Simulation summary

A (100) film of Sc2ZrIn (~13 Å slab cut parallel to {110} of the tetragonal parent structure, with Ti occupying the outermost Sc sites) was studied in HISS, where its theoretical bandgap energy equals 0.0 eV. Ti substituting for Hf in Hf4AlP in P4/mcc (1 in 16) was studied in r2SCAN, where its substitutional energy equals 0.2 eV. A sheet of orthorhombic CdSn7O8 in Pmm2 (1-layer) was studied in r2SCAN (remark: doubtful: it includes the strain energy of another functional's geometry), where its ΔE_f equals -1.2 eV/atom. A (100) film of Pt3Ni (around 8 angstroms thick, outermost nickel swapped out for tungsten) was studied in PBEsol, where its mean distance to the closest neighbouring atom equals 2.643 Å, its separation of the outermost nuclei along the surface normal equals 5.950 Å and its distance from a substituent to the closest unsubstituted atom of the slab equals 2.613 Å. Neutral antisite tantalum on the niobium sublattice (site 1 of 2) in rhombohedral ordered Ta0.2Nb0.8C in R-3m (40-site supercell, all Δμ = 0 relative to the elemental phases) was studied in PBEsol, where its ΔE_f equals -0.1 eV. monoclinic Li2TiO3 in C2/c was studied in r2SCAN, where its cell length a equals 5.146 Å, its b-axis length equals 8.573 Å, its c equals 5.032 Å, its ρ_calc equals 3.539 g/cm³, its mean distance to the closest neighbouring atom equals 1.983 Å and its conventional unit cell angle β equals 111.9 degrees. As measured, Li2TiO3 (β, C2/c) has a density of 3.411 g/cm³ (ceramic, biphasic sample, nominal 90 mol% Li2TiO3 in Li4SiO4, XRD Rietveld refinement). Co substituting for Pd in BaLaPd2Ga2 in P-3m1 (1 in 8) was studied in PBEsol, where its average DOS within approximately ±0.4 eV of the Fermi level equals 0.780 states/eV per atom. Within vdW-DF2, the (11-20) surface plane of rhombohedral Sc4Au2AgGa in R-3m (9.5 Å thick film) (remark: doubtful: it includes the strain energy of another functional's geometry) is found to have a specific surface energy of 0.9 J/m^2. Within AM05, C substituting for O (site 1 of 2) in KSrNb2O6 in Cmmm (1 in 18) (remark: doubtful: it includes the strain energy of another functional's geometry) is found to have a substitutional energy of 6.9 eV. Within LDA, RbHgBr3 in C2/m is found to have an orientationally averaged effective hole mass (harmonic average) of 1.082 m₀. Within SevenNet-l3i5 (machine-learned potential), the (010) surface of Hf3Pt2PdZnIn2 in Amm2 (12.9 Å film) is found to have a specific surface energy of 1.0 J/m^2. Within r2SCAN, the (100) surface plane of tetragonal MgFe4Sn6 in I-42m (9.8 Å thick film) is found to have a magnetic moment per atom of 0.9 μB per atom. Neutral antisite aluminum on the titanium sublattice (site 3 of 5) in trigonal Ti5NbAl2C4 in P3m1 (48-site supercell, all Δμ = 0 relative to the elemental phases) was studied in vdW-DF2 (remark: doubtful: it includes the strain energy of another functional's geometry), where its ΔE_f equals 1.5 eV. tetragonal CeRuSi3 in I4mm was studied in PBEsol, where its theoretical bandgap energy equals 0.0 eV. Experimentally, it has a band gap of 0 eV (a metal, no gap). tetragonal Mg4Sc5Al in P4/mmm was studied in PBEsol, where its average DOS within approximately ±0.2 eV of the Fermi level equals 1.010 states/eV per atom, its Hill shear modulus equals 31.63 GPa, its E_VRH equals 79.89 GPa, its elastic tensor component C11 equals 73.75 GPa, its elastic tensor component C12 equals 46.22 GPa and its elastic tensor component C13 equals 49.48 GPa. Cs4Li4SeS3 in Cm was studied in HSE06, where its cell volume per atom equals 36 Å³ per atom. Within PET-OMAD-S (machine-learned potential), rhombohedral ordered Hf0.75Zr0.25SeH2 in R3m is found to have a ΔE_f of -0.8 eV/atom. Within SOGGA, a neutral missing scandium atom in hexagonal Sc3Ru2IrAl3 in P-62m (27 atoms per supercell) is found to have an average DOS within approximately ±0.4 eV of the Fermi level of 0.591 states/eV per atom. A gallium-for-palladium substitution in B2 PdAl in Pm-3m (12.5% Ga substitution) was studied in LDA, where its average DOS within approximately ±0.4 eV of the Fermi level equals 0.274 states/eV per atom. ZrTiPd6 in P63/mmc was studied in HISS, where its theoretical bandgap energy equals 0.0 eV. The (100) surface of NaNiO2 in Pmmn (7.0 Å film) was studied in PET-OMat-S (machine-learned potential), where its specific surface energy equals 1.6 J/m^2. Within HSE06, the (110) surface plane of monoclinic Hf2Nb3TiC6 in C2/m (9.0 Å thick film) is found to have an average DOS within approximately ±0.2 eV of the Fermi level of 0.204 states/eV per atom. Within r2SCAN, rhombohedral ordered ZrW0.5Mo1.5 in R-3m is found to have a theoretical bandgap energy of 0.0 eV. Within r2SCAN, the (100) surface plane of monoclinic Au8Ga3Sn2 in C2/m (6.7 Å thick film) (remark: doubtful) is found to have an average DOS within approximately ±0.2 eV of the Fermi level of 0.368 states/eV per atom. Within HSE06, orthorhombic Mo2RhPt in Pmm2 is found to have an average DOS within approximately ±0.4 eV of the Fermi level of 0.465 states/eV per atom. Sb substituting for As (next to 6 Ti) in TiNbCAs in P-6m2 (1 in 8) was studied in r2SCAN, where its substitutional energy equals 1.4 eV. The (100) surface plane of tetragonal ZrNbGa in P4/nmm (7.6 Å thick film) was studied in r2SCAN, where its vacuum work function equals 3.7 eV. HfTa2WC4 in Cm was studied in HSE06, where its cell volume per atom equals 11 Å³ per atom. A neutral missing aluminum atom (14-fold site) in tetragonal Ru3CoNi2Al6 in I4/mmm (24-site supercell, all Δμ = 0 relative to the elemental phases) was studied in r2SCAN, where its ΔE_f equals 3.8 eV. Within N12, the (11-20) surface of Ta2NbWC4 in R3m (7.8 Å film) is found to have a vacuum work function of 3.9 eV. Neutral antisite silver on the antimony sublattice (site 3 of 3) in tetragonal Sr2PdAg3Sb4 in P-4m2 (40-site supercell, all Δμ = 0 relative to the elemental phases) was studied in PET-MAD-S 1.6 (machine-learned potential), where its ΔE_f equals 1.3 eV. Within r²SCAN-L, tetragonal ScRu2P2 in I4/mmm is found to have an average DOS within approximately ±0.2 eV of the Fermi level of 0.396 states/eV per atom.